DFT results

formula & symmetry & system & functional & result & expt. \\
\hline
CdZnO2 & P3m1 & - & r²SCAN & magnetization M 0.0 Bohr magnetons per atom & - \\
Pr3ErO6 & R-3 & - & derived from the study of a defect (r²SCAN, against HSE06's band edges), and from the study of self-trapping (r²SCAN, with the carrier's self-interaction removed) & hole-to-proton replacement energy -1.37 eV & - \\
CuAlSe$_2$ & Pmc2$_1$ & - & HSE06 & calculated band-gap energy 2.1 eV & CuAlSe2 (chalcopyrite, I-42d): band gap = 2.67 eV \\
SrLa$_3$Al$_4$O$_{12}$ & Im$\bar{3}$m & - & r²SCAN & shear modulus μ 113 GPa; Young's modulus 285 GPa & - \\
Y4GeS4 & C2/m & (201) surface & r²SCAN & electron work function 3.9 eV & - \\
beta-SnSe & - & - & r²SCAN+rVV10 & average volume per atom 26 A^3/atom & SnSe (Fm-3m): volume = 27.27 Å³/atom (diffraction) \\
AlCrO3 & R-3 & - & r²SCAN & K$_0$ 245 GPa & - \\
Al$_2$GaInO$_6$ & C2/c, no. 15 & - & DD-r²SCANH with spin-orbit coupling & E$_g$^dir − E$_g$ (DD-r2SCANH) 0.00 eV & - \\
ThHfO4 & I41/a & - & r²SCAN+rVV10 & average volume per atom 13 A^3/atom & - \\
MgVO$_2$ & I4$_1$/amd & Vac$_{V}^{0}$, V-rich & r²SCAN+U & formation energy E$_f$ 0.7 eV & - \\
Na6CrO4(O2)2 & P21/m & - & r²SCAN & shear modulus μ 15 GPa; Young's modulus 38 GPa & - \\
In$_4$SnSe$_4$ & I$\bar{4}$ & H$_{i}$ & the study of a defect (r²SCAN+rVV10, against HSE06's band edges) & defect formation energy at mid-gap under the most favorable growth conditions 1.23 eV & - \\
K$_2$TaMo$_5$Te$_6$ & Pm & - & r²SCAN & density 6.43 g/cc; energy relative to the most stable decomposition products -4 meV/atom; cohesive energy (E$_{coh}$) 4.27 eV atom⁻¹; N(E$_F$) 0.28 per eV per atom & - \\
ErHfN2 & P63/mmc & - & r²SCAN & K$_0$ 227 GPa & - \\
Ga2GeO5 & C2/c & (10-1) surface & r²SCAN & ionisation energy 7.4 eV & - \\
PaPt2In & P63/mmc & - & r²SCAN & density 14.98 g/cc; energy relative to the most stable decomposition products 27 meV/atom; cohesive energy (E$_{coh}$) 5.95 eV atom⁻¹; N(E$_F$) 0.73 per eV per atom & - \\
SrCa$_3$CdO$_5$ & Immm & - & HSE06 & calculated band-gap energy 2.7 eV & - \\
sulvanite-type Cu$_3$TaTe$_4$ & - & - & the study of doping limits (r²SCAN+rVV10, against HSE06's band edges) & E$_F$ − E$_V$ at the p-type doping limit -0.29 eV; n-type pinning energy below the CBM 0.25 eV & - \\
Be$_2$TiN$_2$ & P$\bar{3}$m1 & - & r²SCAN & E$_f$ -1.2 eV atom⁻¹ & - \\
orthorhombic YFeO$_3$ & Pnma & (0 0 1) slab & r²SCAN+U & surface energy 1.5 J m⁻² & - \\
TiRu$_4$Ta$_3$O$_{16}$ & Pmm2 & - & r²SCAN & K$_0$ 251 GPa & - \\
Ti$_{13}$Ta$_2$NbN$_{16}$ & P4/mmm & V$_{N}^{0}$ & r²SCAN & M$_{tot}$(with vacancy) − M$_{tot}$(pristine) 0.00 μ_B & - \\
MgAlVO$_4$ & P4$_1$22 & - & r²SCAN & density 3.96 g/cc; energy relative to the most stable decomposition products 8 meV/atom; cohesive energy (E$_{coh}$) 6.05 eV atom⁻¹ & - \\
Ga$_4$Al$_5$Sb$_9$ & I$\bar{4}$m2 & - & r²SCAN+rVV10 & shear modulus μ 33 GPa; Young's modulus 83 GPa & - \\